{"compound": "Hf2VMo2", "space_group": "R-3m", "system": "+3.6% uniaxial strain along [11-20]", "method": "DFT (r2SCAN)", "atomic volume [A^3/atom]": 17.5}
{"compound": "zinc indium selenide", "space_group": "P-42m, No. 111", "system": "+1% (001) biaxial strain", "experimental value": "unstrained ZnIn2Se4 (I-4): volume 26.60 Å³/atom (diffraction)", "method": "DFT (LDA)", "atomic volume [A^3/atom]": 25.8}
{"compound": "IrAl4", "space_group": "R-3m, No. 166", "method": "DFT (r2SCAN)", "atomic volume [A^3/atom]": 15.3}
{"compound": "BiSbTe3", "space_group": "P2/m", "system": "at 0.5 GPa", "method": "HSE06+D3(BJ)", "atomic volume [A^3/atom]": 31.0}
{"compound": "CdZnS2", "space_group": "Cm", "method": "DFT (PBEsol)", "atomic volume [A^3/atom]": 21.8}
{"compound": "CaHfCu4Al2", "space_group": "P-6m2, No. 187", "method": "DFT (r2SCAN)", "atomic volume [A^3/atom]": 16.5}
{"compound": "Li3PTeSe3", "space_group": "Cm, No. 8", "method": "MACE-MPA-0 (machine-learned potential)", "atomic volume [A^3/atom]": 25.4}
{"compound": "LaPtNiSn", "space_group": "R3m", "method": "PET-OMat-S (machine-learned potential)", "atomic volume [A^3/atom]": 21.7}
{"compound": "BaPt2Cu2", "space_group": "I4/mmm, No. 139", "method": "optPBE-vdW", "atomic volume [A^3/atom]": 20.6}
{"compound": "HfTaGa", "space_group": "P4/nmm, No. 129", "method": "DFT (r2SCAN)", "atomic volume [A^3/atom]": 18.5}
{"compound": "LiMgZrAu", "space_group": "F-43m, No. 216", "method": "revTPSS", "atomic volume [A^3/atom]": 17.7}
{"compound": "Pb3Ge2Sn", "space_group": "Imm2, No. 44", "method": "DFT (r2SCAN)", "atomic volume [A^3/atom]": 34.1}